Calculated properties

Th3SbN3 in C2/m
functional: DFT-r2SCAN
average volume per atom: 22 Å³ per atom

As25Ga25SbTl in R3, No. 146
functional: r2SCANh
average volume per atom: 23 Å³ per atom

CaLiMgN3Si in C2/m, No. 12
functional: HSEsol
average volume per atom: 11 Å³ per atom

Li2GdAlNb20O32 in P1
functional: DFT-r2SCAN
average volume per atom: 13 Å³ per atom

B2S4W in P3m1, No. 156
functional: r2SCAN+rVV10
average volume per atom: 16 Å³ per atom

lead titanium iodide (PbTiI6) in P-3m1, No. 164
functional: DFT-r2SCAN
average volume per atom: 49 Å³ per atom

Sr7PtSn8O24 in P4mm
functional: r2SCANh
average volume per atom: 13 Å³ per atom

Bi2HfNa2O10Ti2 in P21/c, No. 14
functional: r2SCAN+rVV10
average volume per atom: 13 Å³ per atom

calcium palladium oxide (CaPd2O5) in P-1, No. 2
functional: DFT-r2SCAN
average volume per atom: 13 Å³ per atom

FeCo5Ga4 intermetallic in P4/mmm, No. 123
functional: DFT-r2SCAN
average volume per atom: 12 Å³ per atom

calcium titanium niobium nitride (CaTi2Nb4N10) in P21/m, No. 11
functional: DFT-r2SCAN
average volume per atom: 12 Å³ per atom

GeIn2MgNa4S6Se2 in P2/m, No. 10
functional: r2SCANh
average volume per atom: 21 Å³ per atom

Mg4NiO5 in C2/c
functional: DFT-r2SCAN
average volume per atom: 9 Å³ per atom

tantalum nickel platinum telluride (Ta5Ni21Pt5Te10) in I-4, No. 82
functional: DFT-r2SCAN
average volume per atom: 17 Å³ per atom

TiFeCo2 intermetallic in P4/mmm, No. 123, NM calculation
functional: DFT-r2SCAN
average volume per atom: 11 Å³ per atom

O20Re2Te3Zn4 in P-3, No. 147
functional: r2SCAN+rVV10
average volume per atom: 12 Å³ per atom

Sr3CaZrO6 in R-3c
functional: DFT-r2SCAN
average volume per atom: 15 Å³ per atom

NiO4Sb in Cmmm, No. 65
functional: DFT-r2SCAN
average volume per atom: 10 Å³ per atom

beryllium aluminum oxide (BeAl2O4) in Pnma, No. 62
functional: DFT-HSE06
average volume per atom: 8 Å³ per atom
lab value: volume = 8.14 Å³/atom (diffraction)

TiMo2 intermetallic in P-3m1, No. 164
functional: DFT-r2SCAN
average volume per atom: 16 Å³ per atom

Al3UMo4O20 in P-1
functional: DFT-r2SCAN
average volume per atom: 15 Å³ per atom

neodymium iron silicide (NdFe2Si2) in I4/mmm, No. 139
functional: DFT-r2SCAN
average volume per atom: 17 Å³ per atom

gold scandium tantalum nitride (Au2Sc3Ta2N4) in P-3m1, No. 164, NM calculation
functional: r2SCAN+rVV10
average volume per atom: 13 Å³ per atom

hafnium palladium carbide (Hf2PdC) in Cmcm, No. 63
functional: DFT-PBEsol
average volume per atom: 15 Å³ per atom

magnesium mercury telluride (MgHgTe2) in R-3m, No. 166
functional: r2SCAN+rVV10
average volume per atom: 35 Å³ per atom

Cl4HIn5O6 in Cmc21, No. 36
functional: optB86b-vdW
average volume per atom: 18 Å³ per atom

strontium vanadium oxide (Sr7V4O17) in R-3m, No. 166
functional: r2SCAN+rVV10
average volume per atom: 16 Å³ per atom

Ca2HfGeO6 in P21/c
functional: DFT-HSE06
average volume per atom: 12 Å³ per atom

titanium germanide (Ti5Ge4) in Pnma, No. 62
functional: DFT-r2SCAN
average volume per atom: 16 Å³ per atom

BaSrAl2Ge2N6 in Pc
functional: DFT-HSE06
average volume per atom: 13 Å³ per atom

BCu4In3S16Si4 in P-4, No. 81
functional: DFT-r2SCAN
average volume per atom: 20 Å³ per atom

tantalum tin carbide (Ta2SnC) in P63/mmc, No. 194
functional: DFT-r2SCAN
average volume per atom: 16 Å³ per atom